Crystal, Symmetry, System, Method, Remark, Result, measured
3C-GaP, -, "complex of a Te dopant on a P site and a Ga vacancy defect (Te_P–Vac_Ga), charge -1, spin 1/2, about Cs symmetry, nucleus: Ga with 4 P at 2.35 to 2.38 Å, 2.35 Å from the atom with the most spin, mean of 2 alike", r2SCAN on HSE06 geometries, the isotropic part lacks core polarization; in a test radical the isotropic part was over 25% off the all-electron value, Fermi contact term for ⁶⁹Ga -42.8 MHz; axial hyperfine coupling constant b of ⁶⁹Ga (with A∥ = a + 2b) 2.24 MHz, -
zinc-blende ZnS, F-43m, "Ti on Zn's site, net spin 1 μB at charge +1 and 2 μB at charge 0", DD-r2SCAN, such values missed their lab check, "Eem^vert (e⁻ capture, initial q = +1) 1.53 eV; vertical defect-to-conduction-band transition energy, initial charge 0 2.34 eV; Eem^vert (h⁺ capture, initial q = 0) 1.59 eV; vertical optical transition energy for hole ionization at q = +1 2.40 eV", -
amorphous InGaZnO4 with a surface OH density of 6.9 nm⁻², -, "band of the symmetric C-H stretch of CH3 bonded to Al (2 modes per cell) at the reacting site after the step O-H* + AlMe3 → O-AlMe2* + CH4, 1.2 nm² cell", DFT (PBEsol), "not checked against measurements; one small patch, and a learned potential made the glass; the product may have lower forms", "integrated IR absorption intensity per cell, polarised along the surface normal 4.1 km/mol", -
monoclinic HfO2(001) between Ti3AlC(001) electrodes, -, O atom (bonded to 1 Al at 1.82 Å and 2 Hf at 2.06 to 2.10 Å; bonded to the added Al; 1.8 Å into the monoclinic HfO2(001) from the electrode's outer plane) at Al on Ti's site (in the electrode's outer plane) in a stack, LAK ΔSCF on r2SCAN geometries, atoms' shifts narrowly missed their lab check; one small model of the interface; the stack's own moments are left out; the shift's zero is unsure by a few tenths of an eV, O 1s binding energy shift referenced to the average in defect-free monoclinic HfO2(001) at 3–5.5 Å from the metal -0.73 eV, -
amorphous In-Zn oxide (In:Zn = 1:3), -, "Zn atom (bonded to 5 O; 2.92 Å from the defect) at interstitial H (charge -1; as a hydroxyl; nearest metals Zn at 2.4 Å, Zn at 2.9 Å, In at 2.9 Å, Zn at 2.9 Å and In at 3.0 Å)", DFT (r2SCAN), "not checked against measurements; a learned potential made the glass; it may ionize in a larger cell; metals trap two of the electrons, and in HSE06 such forms are almost never as stable as charge +1; includes a lasting rearrangement of the glass; without the cell's charged background, about 0.2 eV higher per unit of positive charge; with the core hole its sign may differ", Zn 1s BE shift (initial state only) vs. mean Zn BE of the defect-free film -0.40 eV; initial-state ΔBE(Zn 1s) vs. the same atom without the defect 0.09 eV, -
InP, "F-43m, no. 216", "In-site Cu impurity at the Lomer edge dislocation with P core, Burgers vector 1/2⟨110⟩, line along ⟨110⟩, glide plane (001), core structure: 5/7 ring, one defect per 16.7 Å of line", DFT (r2SCAN), the crystal between the cell's cores is strongly sheared, "nearest-neighbour distance of Cu in the bulk, charge state -2 2.31 Å; Löwdin charge of Cu in the bulk, charge state -2 0.76 e", -
"Ag_5/SiO2(101) (α-cristobalite, 2.4 OSiMe3 nm⁻², 2.4 OH nm⁻²)", -, lowest flat-lying form, r2SCAN+rVV10, may include a change of the surface itself; an atom lies within the surface; the program warned about an electronic state; the flat form isn't level, "minimum Ag-Ag interatomic distance in the cluster 2.66 Å; shortest interatomic distance to H in the surface 2.43 Å; cluster net charge from Bader analysis 0.18 e; Hirshfeld net spin population N↑ − N↓ of the cluster 0.8 μ_B; E_adh (vs. isolated cluster at its as-adsorbed geometry, positive if bound) 1.49 eV", -
"W(110), with half a layer of O in threefold hollows (2×1)", -, "recoil ejection of O from the surface, kick 25° from the outward normal at a random open azimuth to the O atom, which has 3 O-W bonds to the surface and is outermost, 1.13 nm² cell at 0 K", PBEsol on r2SCAN geometries, the same calculation in r2SCAN missed its lab check on differences between elements' cohesive energies, "unrelaxed binding energy of O (cost of removal as a neutral atom, all atoms fixed) 7.95 eV", -
"ScBr3 + SiF2 → Sc(SiBrF2)Br2 (insertion, gas phase)", -, -, collision-limit rate theory on r2SCAN-D4//ωB97X-D3(BJ), "the same calculation in ωB97M-V missed its lab check on rates; no saddle was found, and the real rate may be far lower; a species has a lower isomer; one step's saddle wasn't found in DFT; may be far slower at low pressure; the bond is only partly broken in the product", upper bound on log10 k_HPL at 100 °C (k in cm³/molecule/s) -9.5; upper bound on log10 k_HPL at 200 °C (k in cm³/molecule/s) -9.5; upper bound on log10 k_HPL at 300 °C (k in cm³/molecule/s) -9.4; upper bound on log10 k_HPL at 400 °C (k in cm³/molecule/s) -9.4, -
short-circuited Ru(0001)/Hf0.5Zr0.5O2(111)/Ru(0001) capacitor with a polar Pca2_1 film, -, "6 cation planes thick, ordered alloy, hcp Ru strained to fit the film, abrupt single-domain model, polarization counted from cubic fluorite, with Mg in place of all the outermost cations and 1 O removed for each outermost cation at its top interface", RPBE on r2SCAN+rVV10 geometries, not checked against measurements, interface-averaged electron Schottky barrier in the up-polarized state minus that in the down-polarized state -0.39 eV; excess energy of the P↑ state over the P↓ state 0.02 J/m2, -
IrAl, Pm-3m, -, RPBE on r2SCAN geometries, -, formation energy from the elements -0.92 eV per atom, "formation enthalpy -185 kJ/mol, or -0.961 eV per atom (by direct synthesis calorimetry)"
amorphous In-Ga-Zn-O (In:Ga:Zn = 3:1:1), -, "In atom (bonded to 4 O and 1 H; to 5 O without the defect; 1.83 Å from the defect) at an O vacancy holding two H (charge 0; as two H on metals; the missing O was bonded to 4 In; nearest metals In at 2.1 Å, In at 2.2 Å, In at 2.4 Å, In at 2.6 Å and In at 3.8 Å)", DFT (r2SCAN), not checked against measurements; a learned potential made the glass; the structure isn't a minimum in HSE06; with the core hole its sign may differ, In 1s BE shift (initial state only) vs. mean In BE of the defect-free film 0.32 eV; initial-state ΔBE(In 1s) vs. the same atom without the defect 0.00 eV, -
"thermal ALD of NiSi on Ni/Si-terminated NiSi(010) (axes b < a < c) from Ni(Me-amd)2, then SiCl4, then H2", -, "doses: 10 Pa for 2 s then 100 Pa for 10 s then 100 Pa for 10 s, with 5 s purges, Me-amd: N,N'-dimethylacetamidinate", a mean-field microkinetic model on r2SCAN+rVV10//rev-vdW-DF2 (worse than guessing on published processes), "this model missed its lab check; growth from the precursor alone may be false; the precursor already loosens a ligand as it lands; the model has no sink for the precursor's carbon, so any that stays limits growth; saturation is unsure, as dense layers rebuild the surface; no growth of NiSi, with solid Si3N4 favoured; that may be false, as this functional puts deposition too far uphill", net growth per cycle of nickel at a deposition temperature of 100 °C 0.00 atoms/nm²; net growth per cycle of silicon at a deposition temperature of 100 °C 0.00 atoms/nm², -
"single Xe atom + free-standing monolayer h-BN with a 6-atom, one-ring pore and 6 rim atoms each terminated by one H", -, at the transition state for passing through, r2SCAN+rVV10, -, mean in-plane outward displacement of the nearest B atoms from the guest (pore widening) 0.15 Å, -
rupture of the Si-N bond of Si(NH2)2(OH)-NH2 (cluster model of silicon nitride) in aqueous solution by the anion HO2⁻ with its O-O bond kept, -, "3 further explicit waters, etchant at 1 mol/L, associative path", ωB97M-V/C-PCM//B3LYP-D4, this method missed its lab check, Int3 adduct free energy vs. free reactants (25 °C) 8.9 kJ mol⁻¹; ΔG(isolated reactants → Si–N cleavage TS4) at 25 °C 3.1 kJ mol⁻¹; ΔGPC relative to isolated reactants (T = 25 °C) -25.6 kJ mol⁻¹, -
CoSi, "P2_13, no. 198", "P hopping between interstitial positions, at rest P takes a site of Si and pushes that atom out", RPBE + harmonic transition-state theory on rescaled r2SCAN geometries and vibrations, "not checked against measurements; the barrier for three-dimensional diffusion is at rougher settings; one hop wasn't confirmed by a DFT saddle, so a barrier may be higher; most of the impurity would be trapped at vacancies, so a measured diffusivity would be lower; reaching this path from the most stable site may cost more", "common logarithm of the diffusion constant in m² s⁻¹ at 100 °C -16.1; common logarithm of the diffusion constant in m² s⁻¹ at 400 °C -12.1; common logarithm of the diffusion constant in m² s⁻¹ at 800 °C -10.2; diffusion Ea (local Arrhenius slope, 400 °C) 0.67 eV; log10 of the diffusion pre-exponential factor D0 (m²/s) at 400 °C -7.1", -
amorphous indium gallium oxide with an atomic In:Ga ratio of 2:1, -, "O atom (neighbours Ga at 1.91 Å (which has 5 O), In at 2.04 Å (5 O), In at 2.07 Å (5 O); 3.92 Å from the defect) at an O vacancy (charge +2; the missing O was bonded to 3 In and 1 Ga; nearest metals Ga at 1.8 Å, In at 2.1 Å, In at 2.1 Å, In at 2.6 Å and Ga at 3.8 Å)", r2SCAN ΔSCF, "not checked against measurements; a learned potential made the glass; includes a lasting rearrangement of the glass; without the cell's charged background, about 0.2 eV higher per unit of positive charge", XPS chemical shift ΔEb of the O 1s level relative to its mean in the defect-free film -0.06 eV, -
monoclinic HfO2, P21/c, "Ba on Hf's site next to Nb on Hf's site, charge -2, spin 1/2, about C1 symmetry, nucleus: Nb with 7 O at 1.92 to 2.38 Å, part of the defect and with the most spin", PBEsol on HSE06 geometries, "transition-metal guests' couplings missed their lab check; the orbital term is left out, and may be large", dipolar ⁹³Nb hyperfine coupling T (A∥ = A_iso + 2T) -90.0 MHz, -
bare molybdenum (110) substrate, -, "band of the antisymmetric deformation of CH3 bonded to three Mo (mixed with the umbrella of CH3 bonded to three Mo; the lower in wavenumber of 2 such; one mode per cell) at the reacting site after the step GaMe3 → GaMe2* + Me*, 1.1 nm² cell", r2SCAN+rVV10, such values missed their lab check in r2SCAN+rVV10; the product may have lower forms, harmonic normal-mode frequency 1291 1/cm; ω_harm (D in place of H) 951 1/cm, -
"freestanding (011)-oriented ZrO2 thin film 8 cation layers thick, cut from the ferroelectric orthorhombic Pca2_1 phase", -, "polar axis c, bare", HSE06 on r2SCAN+rVV10 geometries, not checked against measurements; includes the effect of the field from its faces' net charge; it may have no barrier to the lower form; only metastable, "surface excess energy per unit area relative to the parent crystal, averaged over both sides 1.565 J/m2; E_rel (reference: bulk monoclinic P21/c) 524.7 meV per cation", -
amorphous In-Zn oxide (In:Zn = 1:1), -, "O atom (bonded to 3 In and 1 Zn; 2.50 Å from the defect) at an O vacancy holding two H (charge 0; as two H on metals; the missing O was bonded to 3 In and 1 Zn; nearest metals Zn at 1.9 Å, In at 2.1 Å, In at 2.2 Å, In at 2.8 Å and In at 3.0 Å)", HSE06 on r2SCAN geometries, such values missed their lab check; a learned potential made the glass, ¹⁷O quadrupolar coupling constant C_Q 2.47 MHz, -
SiO2/Si(110), -, O atom (bonded to 2 Si at 1.64 Å with an angle of 124°; 2.7 Å from the defect's centre; 3.6 Å into the amorphous SiO2 from the interface) at a Si dangling bond (backed by three O) with added OH (charge 0; 4.5 Å into the amorphous SiO2 from the interface) in a stack, r2SCAN ΔSCF on HSE06 geometries, atoms' shifts narrowly missed their lab check; one small model of the interface, XPS binding-energy shift of O 1s from the same atom's defect-free value 0.36 eV, -
amorphous In-Ga-Zn oxide (In:Ga:Zn = 1:4:1), -, "Ga atom (bonded to 4 O at 1.81 to 1.99 Å), defect-free, quenched sample 4", DFT (r2SCAN), such values missed their lab check; a learned potential made the glass, ⁷¹Ga quadrupole coupling C_Q (eQV_zz/h) 30.2 MHz; electric field gradient asymmetry parameter 0.44, -
H3PO4-induced scission of the Si–O linkage of Si(OH)3-OH in the aqueous phase, -, "4 further explicit waters, etchant at 1 mol/L, associative path", r2SCAN-D4/SMD//B3LYP-D4, this method missed its lab check, Gibbs free energy of TS3 (Si-O bond cleavage) relative to the separated reactants at 25 °C 45.0 kJ mol⁻¹; ΔGPC relative to isolated reactants (T = 25 °C) 6.6 kJ mol⁻¹, -
chlorine-passivated Si0.5Ge0.5(100)-2×1 surface with a single Cl bonded to every dimer atom, -, "etch step (*Si)GeCl3 + *Ge-Cl → *Si + *Ge + GeCl4(g) (GeCl4 leaving, with a neighbour's Cl; once the site has reacted with 2 Cl2), at the Ge that starts bonded to Cl at 2.18, Cl at 2.18, Cl at 2.19, Cl at 2.78 and Si at 2.53 Å, whose 2.53 Å bond breaks, 1.22 nm² cell", HSE06-D3(BJ)//r2SCAN+rVV10, "includes the strain of a crowded layer; its k-points omit Γ, so the gap may be too wide; one random arrangement of the alloy", "computed electronic gap of the starting thin slab model, counting surface states 1.97 eV; highest occupied orbital energy of the initial slab on the absolute vacuum scale -6.84 eV; lowest unoccupied level of the slab relative to the vacuum level before reaction -4.87 eV", -
"m-ZrO2 (-111) slab in vacuum (P21/c, 6 cation layers)", -, "2×1 cell, bare, doped with 1 Si for Zr per 89 Å² cell, dopants in the outermost cation layer", PBEsol on r2SCAN+rVV10 geometries, the same calculation in r2SCAN+rVV10 missed its lab check, Si segregation energy relative to the slab centre (negative if favourable) -1.306 eV per Si, -
gaseous SbCl2(NEt2)⁻, -, "doublet, anion of: dichloro(diethylamido)antimony", ωB97X-D3(BJ), -, ZPVE 3.830 eV, -
reaction Rh(EtCp)(cod)* → Rh(cyclo[C(CHCH3)CHCHCHCH])(cod)* + H* on Rh(111) precovered with 5.7 NH per nm², -, "1.57 nm² cell, cod: 1,5-cyclooctadiene", r2SCAN+rVV10//rev-vdW-DF2, the same calculation in rev-vdW-DF2 missed its lab check on clean surfaces' barriers; the slab's lower magnetic state isn't used; it binds differently on the clean surface, "TS energy shift, covered minus clean surface, gas-referenced 1.44 eV", -
wurtzite AlN, P63mc, "Ge on Al's site next to interstitial N, charge -1, spin 1/2, about Cs symmetry, nucleus: Ge with 4 N at 1.79 to 2.03 Å, part of the defect and with the most spin", hybrid DFT (HSE06), this charge is never the stable one; the isotropic part lacks core polarization, ⁷³Ge hyperfine principal value A1 (ordered by increasing magnitude) -387 MHz; ⁷³Ge principal hyperfine coupling constant of intermediate magnitude -388 MHz; ⁷³Ge principal hyperfine coupling constant (largest in magnitude) -429 MHz, -
indium at the Σ7 (111) twist boundary in face-centered cubic copper, -, one solute atom per 1.16 nm², DFT (r2SCAN), this method missed its lab check, "lowest segregation energy, referenced to a substitutional site in bulk Cu (negative values favour segregation) -0.27 eV", -
"Ge(100)-(2×1), with one SH and one H on each dimer, and every SH on the same side of the row", -, "etch step (*Ge)2(*GeH)Ge(SH) + HBr(g) → (*Ge)2(*GeH)GeBr + H2S(g) (HBr replacing SH), at the Ge that starts bonded to S at 2.27, Ge at 2.45, Ge at 2.46 and Ge at 2.51 Å, whose 2.27 Å bond breaks, 1.28 nm² cell", r2SCAN+rVV10, -, "ΔE_ZPE, adsorbed reactant to TS 0.02 eV; ΔE_ZPE of the transition state vs. separated reactants 0.06 eV; zero-point contribution to the adsorption energy of the reactant 0.04 eV; zero-point correction ΔE_ZPE to the energy of reaction from isolated reactants to isolated products 0.01 eV", -
the gas-phase dissociation Zr(tBu)(OMe)3 → Zr(OMe)3 + tBu, -, -, r2SCAN-D4//ωB97X-D3(BJ), not checked against measurements, bond dissociation energy D_0 2.33 eV, -